Calculated properties

Within MS2, TmPt3 [Pm-3m] (remark: 4f moments left out) is found to have a net moment of 0.00 μB/atom. Within r2SCAN+U, PdCrO$_{2}$ [R$\bar{3}$m] is found to have an energy of formation of -1.67 eV/atom. YNiGe3 [Cmmm] was studied in HSE06+D3, where its energy of formation equals -0.74 eV/atom. Within r2SCAN+rVV10, Tl4CdI6 [P4/mnc] is found to have a volume of 36.5 Å³/atom. Measurements on it find a volume of 37.19 Å³/atom (293 K, diffraction). Within BLYP, zinc-blende ZnS [F-43m] is found to have a bulk modulus of 60 GPa. As measured, it has a bulk modulus of 75.2 GPa (sphalerite, adiabatic). Within r2SCAN, IrO2 [P42/mnm] is found to have an energy of formation of -0.95 eV/atom. Experiment gives it a formation enthalpy of -58 kcal/mol, or -0.838 eV/atom (298 K). Within revPBE, Ba$_{2}$TiGe$_{2}$O$_{8}$ [Cmm2] is found to have a volume of 16.9 Å³/atom. When it is measured, the volume is 15.61 Å³/atom (diffraction). GdMnO3 [Pnma] was studied in HSE06+D3, where its volume equals 11.3 Å³/atom. In experiments on GdMnO3 (Pnma), the volume is 11.59 Å³/atom (diffraction). L12 FeNi3 [Pm-3m] was studied in HSE06+D3, where its net moment equals 1.51 μB/atom. As measured, it has a saturation moment per atom of 1.183 μB (magnetic induction). Within HSE06+D3, PbVO$_{2}$(SeO$_{3}$)F [Pbca] is found to have a volume of 14.1 Å³/atom. Experiment gives it a volume of 14.46 Å³/atom (293 K, diffraction). M'-type YTaO$_{4}$ was studied in r2SCAN+D3, where its energy of formation equals -3.59 eV/atom. As measured, it has a formation enthalpy of -2067 kJ/mol (M' monoclinic, powder, 298 K, oxide melt solution calorimetry with literature oxide enthalpies). chalcopyrite AgAlS$_{2}$ [I$\bar{4}$2d] was studied in r2SCAN, where its cohesive energy equals 4.01 eV per atom. Al2Mo3O12 [P21/c] was studied in HSE06, where its calculated least direct gap equals 5.47 eV. PbO [P4/nmm] was studied in BLYP (remark: it relaxed far from the starting structure), where its volume equals 48.3 Å³/atom. Experiment gives it a volume of 19.64 Å³/atom (2 K, diffraction). Within revTPSS, Cu$_{3}$Mg(OH)$_{6}$Cl$_{2}$ [P$\bar{3}$m1] is found to have an energy of formation of -0.95 eV/atom. tetragonal TlS [I4/mcm] was studied in r2SCAN-L, where its energy of formation equals -0.34 eV/atom. In experiments on it, the formation enthalpy is -52.72 kJ/mol (298 K).